scheelite-type AgTcO₄ by B3LYP => calculated Eg 2.9 eV
beta-HGaO₂ by WC => calculated Eg 3.3 eV [experiment: HGaO2 (Pnma): band gap 4.9 eV (nanostructure, UV-vis absorption)]